First-principles data

| Formula | Space group | System | Functional | Remark | Result | experiment |
|---|---|---|---|---|---|---|
| ordered Hg0.5Zn0.5S | R3m | biaxially strained by +3% in the (0001) plane, cell otherwise fixed | DFT-PBE | - | computed E_gap 0.27 eV | - |
| Mo1 Si6 Ta2 | Immm | - | DFT-PBEsol | - | DOS within ~0.2 eV of E_F 0.276 states/eV per atom | - |
| wurtzite AlSb | P63mc | +3% shear strain between [11-20] and [0001] | DFT-PBE | doubtful | low-frequency dielectric constant 13.2 | unstrained AlSb (cubic, F-43m): static permittivity 11.21 |
| Ba1 Bi2 Co2 O1 | P4/mmm | -0.75% (001) biaxial strain | MACE-MPA-0 (machine-learned potential) | - | volume 24.6 Å³ per atom | - |
| Mg1 S6 Zn5 | R3 | - | DFT-PBEsol | - | electron band mass 0.18 m0 | - |
| B1 Cd1 Sc3 | Pm-3m | P = 6 GPa | r2SCAN+rVV10 | - | DOS within ~0.2 eV of E_F 1.311 states/eV per atom | - |
| Ir2RhCoAl4 | P4/mmm | - | SevenNet-l3i5 (machine-learned potential) | - | volume 13.2 Å³ per atom | - |
| Hg1 S6 Zn5 | P3m1 | - | PET-OMat-S (machine-learned potential) | - | incompressibility 65 GPa | - |
| dhcp Co | P63/mmc | - | DFT-PBEsol | - | magnetic moment 1.62 Bohr magnetons per atom | Co (phase not stated): saturation moment per atom 1.72 μB (saturation moment) |
| K2LiV3F12 | R-3m | - | DFT-r2SCAN | - | maximum local spin moment 1.870 Bohr magnetons | - |
| rock-salt FeN | - | - | DFT-r2SCAN | not the ground state; doubtful | maximum local spin moment 3.113 Bohr magnetons | - |
| Sr2InNbN4 | C2/m | - | PET-MAD-S 1.6+D3(BJ) (machine-learned potential) | - | incompressibility 155 GPa | - |
| Ag3Cu3Sn2 | Pm | - | DFT-PBEsol | - | a-axis length 5.075 angstrom; b-axis lattice constant 4.521 angstrom; length of lattice vector c 5.609 angstrom; mass density 9.700 g/cm³; average distance from each atom to its closest neighbor 2.736 angstrom; lattice angle β of the conventional cell 91.07 deg | - |
| Ca1 O3 Ti1 | P4mm | - | DFT-PBE | - | volume 12.8 Å³ per atom | Ca1 O3 Ti1 (Pnma): volume 11.18 Å³/atom (298 K, diffraction) |
| ordered CdS0.5Se0.5 | P3m1 | - | DFT-PBEsol | - | a-axis length 4.204 angstrom; length of lattice vector c 6.865 angstrom; mass density 5.308 g/cm³; average distance from each atom to its closest neighbor 2.548 angstrom; minimum first-shell distance around Cd 2.520 angstrom; maximum distance from Cd to its first-shell neighbors 2.635 angstrom | - |
| Pb5Sn2S5Se2 | R3m | - | PET-OMAD-S (machine-learned potential) | - | lowest zone-center optical phonon frequency (negative if imaginary) 24.97 cm-1 | - |